DFT results

DFT-r2SCAN predicts that Pt₅Al [P6̄2m] (keeping the Pt₅In lattice) has a mean nearest-neighbor separation of 2.813 Å and a ⟨d_NN⟩ (Al site, 12-fold coordination) of 2.829 Å.

MACE-MPA-0+D3(BJ) (machine-learned potential) predicts that In₄AlAs₅ [I4̄m2] has a compression modulus of 62 GPa.

DFT-HSE06 predicts that TaTi₃CN₃ [P4mm] has a heat of formation of -1.47 eV atom⁻¹.

DFT-PBEsol gives LaTaAs₂ [R3̄m] (keeping the LaHfAs₂ lattice) a density of electronic states g(E) within roughly 0.2 eV on either side of the Fermi level of 0.426 states/eV per atom, a Fermi-surface average of v_F of 3.968 10⁵ m/s, an orientationally averaged unscreened plasma frequency of 2.933 eV, a free-carrier plasma energy in the ab plane of 3.111 eV, a Drude plasma energy ħω_p along the c axis of 2.541 eV and a direction-averaged ρλ of 23.85 10⁻¹⁶ Ω m².

PET-MAD-S 1.6 (machine-learned potential) gives Ta₂ZrTiN₄ [Cmmm] a heat of formation of -1.47 eV atom⁻¹.

DFT-PBEsol gives Sr₂Rh₃Zn [R3̄m] (keeping the La₂Rh₃Zn lattice) a phonon-limited basal-plane resistivity at room temperature of 37.85 micro-ohm cm, a c-axis resistivity due to electron-phonon scattering at room temperature of 115.1 micro-ohm cm, a dimensionless electron–phonon coupling λ_el-ph of 0.396 and an electron mean free path (EMFP) at room temperature of 5.884 nm.

DFT (LDA) predicts that Sc₃Al₄Ge₂ [P6̄2m] has a heat of formation of -0.60 eV atom⁻¹.

PET-MAD-S 1.6 (machine-learned potential) gives AlGaSb₂ [R3m] (periodic 2/2 multilayer) a volume of 29.2 A^3/atom.

DFT-PBEsol predicts that CuAl2AsTe2 [I-4m2] (remark: doubtful) has a static ε_r of 11.9.

DFT (LDA) gives MgLaCuP2 [P3m1] a CBM effective mass of 0.47 m₀.

DFT-PBEsol gives BaSiSe3 [C2/m] (remark: without LO-TO splitting) a highest phonon wavenumber at q = 0 (without LO–TO splitting) of 460 1/cm.

SevenNet-0 (machine-learned potential) gives Ni₄Zn₃Al [I4/mmm] (5 GPa) (remark: without LO-TO splitting) a highest phonon wavenumber at q = 0 (without LO–TO splitting) of 313 1/cm.

r2SCAN+D3(BJ)-ATM gives LiCuSc₂Se₄ [I4̄2m] (under +5.4% shear between [100] and [001]) (remark: without LO-TO splitting) a highest phonon wavenumber at q = 0 (without LO–TO splitting) of 332 1/cm.

DFT-HSE06 predicts that Hf3Al2B4 [R32] (+0.8% uniaxial strain along [1-100]) has a volume of 12.4 A^3/atom.

BLYP gives Cu₁₀SnGe [C2/m] a density of electronic states g(E) within roughly 0.4 eV on either side of the Fermi level of 0.281 states/eV per atom.

Stillinger-Weber (force field) gives Hg₄Se₃Te [R3m] ((112̄0) biaxial strain, ε = -1.2%) a lowest zone-center optical phonon frequency (negative if imaginary) of 28.64 1/cm.

MS2 gives Pd3SeS5 [R3] (remark: doubtful: it includes the strain energy of another functional's geometry) a heat of formation of -0.21 eV atom⁻¹.

vdW-DF3-opt2 predicts that Cs₃Au₂Br [Immm] (3 GPa) has a lowest zone-center optical phonon frequency (negative if imaginary) of 12.76 1/cm.

DFT-r2SCAN predicts that Fe₃Pt₃Sb₂As [P6̄] (keeping the Fe₃Ni₃Sb₂As lattice) has a lowest zone-center optical phonon frequency (negative if imaginary) of -65.80 1/cm.

vdW-DF-cx gives LiSc2BiO6 [R3] (at 8 GPa) a theoretical band gap E_g of 1.61 eV.

MACE-MPA-0 (machine-learned potential) predicts that TiWZn₄ [P4/mmm] (remark: doubtful: it relaxed to a cell whose proportions differ from the given one's by over 8%) has a heat of formation of 0.02 eV atom⁻¹.

RS-DDH predicts that Al5P4As [I-4] (at 1 GPa) has a theoretical minimum direct energy gap of 2.616 eV.

DFT-HSE06 gives K₂NaOI [P4/mmm] a theoretical minimum direct energy gap of 2.510 eV.

DFT-PBEsol predicts that SrAgSb [P6₃/mmc] has a volume of 27.5 A^3/atom. As measured, it has a volume of 27.93 Å³/atom (diffraction).

DFT-PBEsol gives RbKCdO2 [I4mm] a static ε_r of 7.4.

DFT-HSE06 predicts that TiAuCuZn [F4̄3m] has a compression modulus of 142 GPa.

optB86b-vdW predicts that TiNiPd₂ [P4/mmm] has a density of electronic states g(E) within roughly 0.2 eV on either side of the Fermi level of 0.561 states/eV per atom and a Fermi-surface average of v_F of 1.984 10⁵ m/s.

DFT-HSE06 predicts that KLiBe₂Sb₂ [P3̄m1] (keeping the KLiBe₂As₂ lattice) has a theoretical band gap E_g of 0.00 eV.

AM05 gives antiperovskite SnY₃C a volume of 22.6 A^3/atom.

BEEF-vdW predicts that ScSb₂S₄Br [C2/m] has a compression modulus of 26 GPa.

DFT-HSE06 predicts that Li₂CdSnBr₆ [R3] has a theoretical minimum direct energy gap of 3.495 eV.

DFT-HSE06 gives HfZrGe₂ [R3̄m] a heat of formation of -0.77 eV atom⁻¹.